Computed values

| formula | space group | case | theory | remark | computed band gap [eV] | measured |
|---|---|---|---|---|---|---|
| CuPH<sub>4</sub> | Cmmm | P = 4 GPa | DFT (r2SCAN) | - | 0.00 | - |
| Ga2AlInO6 | R3 | - | DFT-PBE | - | 2.72 | - |
| ordered W<sub>0.5</sub>Mo<sub>0.5</sub>Se<sub>2</sub> | Pmma | (001)-plane biaxial strain: +1%, cell clamped out of plane | r2SCAN+D3(BJ) | - | 1.03 | W0.5Mo0.5Se2 (monolayer, P63/mmc): optical gap 1.57 eV (monolayer, 300 K, photoluminescence) |
| ordered TiCl<sub>1.5</sub>Br<sub>1.5</sub> | - | isolated sheet, isotropic in-plane strain of +2% | PBE+rVV10L | doubtful: the gap is so narrow that the bands may be crossed or inverted | 0.11 | - |
| MoO<sub>2</sub> | - | isolated sheet | DFT-PBE | - | 0.95 | - |
| BaCdSbF | P4/nmm | on the lattice of BaCdAsF | HSE06@PBE | - | 0.93 | - |
| ordered Ga<sub>0.5</sub>Al<sub>0.5</sub>N | P3m1 | [1-100] axis strained uniaxially by +1% | mBJ | - | 3.92 | - |
| ordered In<sub>0.5</sub>Ga<sub>0.5</sub>Bi | P4/mmm | (001) biaxial strain, ε = +3% | WC | - | 0.00 | - |
| Y<sub>3</sub>Sc<sub>4</sub>N<sub>7</sub> | R-3m | R-3m ordered phase, 29% dissimilar pairs | HSEsol | - | 0.85 | - |
| Pt4Au3Ag2Sn3 | P-3m1 | at 6 GPa | DFT-PBEsol | - | 0.00 | - |
| InFeNP | Pmm2 | (001) biaxial strain, ε = -3% | DFT-PBEsol | - | 0.00 | - |
| K<sub>4</sub>CdP<sub>2</sub> | R-3m | [0001] axis strained uniaxially by +1% | HSE06@PBE | - | 1.63 | - |
| ordered WSe<sub>0.25</sub>S<sub>1.75</sub> | Cm | - | r2SCAN+D3(BJ) | - | 1.11 | - |
| ordered In<sub>0.5</sub>Al<sub>0.5</sub>N | P3m1 | - | GW (G0W0 from PBE) | - | 1.23 | In0.5Al0.5N (alloy, wurtzite, P63mc): optical gap 2.56 eV (film, sputtered on sapphire, degenerate n-type 10^20-10^21 cm-3, Burstein-Moss shifted) |
| Bi<sub>2</sub>S<sub>3</sub> | - | isolated sheet, uniaxially strained by +6% along a shortest lattice vector | PBE+D3 | - | 0.75 | - |
| ZnPt<sub>2</sub>In<sub>3</sub> | R3m | - | SCAN | - | 0.00 | - |